Simulation summary

Ti2Si3C5 (P3m1), under 4 GPa
functional: PBE
hole mass (harmonic mean over directions): 1.717 m_e

PtNiAgCu5 (Pmm2), +1.5% strain along [001], no Poisson relaxation
functional: PBEsol
mean distance to the nearest neighbour: 2.534 Å
shortest distance from Ag to its first shell of neighbours: 2.591 Å
longest distance from Ag to its first shell of neighbours: 2.764 Å

ordered Sc0.5In0.5N (R-3m), -2.4% equibiaxial strain in (0001), other strain components zero
functional: HSEsol
calculated smallest direct gap: 4.112 eV

SrInSn (Pnma)
functional: WC
density of states within about 0.4 eV of the Fermi level: 0.386 states/eV per atom

ordered CrS0.5Se0.5 (P4mm)
functional: LDA
remark: doubtful
net moment: 0.13 μB/atom

Ti3V2N5 (R-3m)
functional: r2SCAN
lattice constant a: 2.965 Å
lattice constant c: 36.13 Å
density: 5.715 g/cm³
mean distance to the nearest neighbour: 2.087 Å
shortest distance from N to its first shell of neighbours: 2.076 Å
longest distance from N to its first shell of neighbours: 2.120 Å

K2NiF4-type Sr2MoO4, uniaxial strain ∥ [110]: -1.2%
functional: WC
density of states within about 0.2 eV of the Fermi level: 0.342 states/eV per atom

rock-salt zinc monoxide (Fm-3m), (001) biaxial strain, ε = -1.6%
functional: PBEsol
volume: 9.6 Å³/atom
measured: unstrained ZnO (P63mc): volume 11.80 Å³/atom (diffraction)

ScAl3O6 (R3)
functional: MACE-MPA-0 (machine-learned potential)
lowest optical phonon at the zone centre (negative if imaginary): 157.1 cm⁻¹

antifluorite disodium selenide (Fm-3m)
functional: SevenNet-l3i5 (machine-learned potential)
lowest optical phonon at the zone centre (negative if imaginary): 146.5 cm⁻¹

LaY2ScO6 (Cm), same cell size and shape as LaY2LuO6
functional: PBE
mean distance to the nearest neighbour: 2.208 Å
mean distance from the Sc site to its 6 nearest neighbours: 2.231 Å

Pt3NiGe2Si2 (Pm), (001) biaxial strain, ε = +1.2%
functional: PBE
lattice constant a: 5.728 Å
lattice constant b: 3.637 Å
lattice constant c: 5.969 Å
density: 11.29 g/cm³
mean distance to the nearest neighbour: 2.438 Å
shortest distance from Ni to its first shell of neighbours: 2.381 Å